Task: estimate the DFT (PBE) result for Zr2Ru5FeB2 (P4/mbm).
Answer: highest spin magnetic moment among all atomic sites 2.700 μB

Task: estimate the DFT-LDA result for CoMgO2 (Pmmm) (-1% biaxial strain parallel to (100)).
Answer: highest spin magnetic moment among all atomic sites 2.201 μB, strain-induced change in total energy 2.544 meV per atom and mean in-plane stress (negative in compression) -4.023 GPa

Task: estimate the DFT (PBE) result for L10 AuNi (magnetic moments reversed on every other (100) plane).
Answer: highest spin magnetic moment among all atomic sites 0.000 μB and ΔE relative to the ferromagnetic (FM) start 0.52 meV per Ni atom

Task: estimate the PBE+U result for BaFe2GeO6 (Cc).
Answer: highest spin magnetic moment among all atomic sites 4.260 μB

Q: What does r2SCAN meta-GGA give for schafarzikite-type CoO4Sb2?
A: The highest spin magnetic moment among all atomic sites is 2.573 μB.
In the lab, CoO4Sb2 (P42/mbc) shows an ordered moment of 3.73 μB (for Co).

Task: estimate the PBE+U result for Ca2FeO6V (C2/m).
Answer: highest spin magnetic moment among all atomic sites 4.260 μB

Q: What does PBE+U give for Li2NiO7V2 (P2_1)?
A: The highest spin magnetic moment among all atomic sites is 1.790 μB.

Q: What does r2SCAN meta-GGA give for CrF7FeLi2 (Imm2)?
A: The highest spin magnetic moment among all atomic sites is 3.730 μB.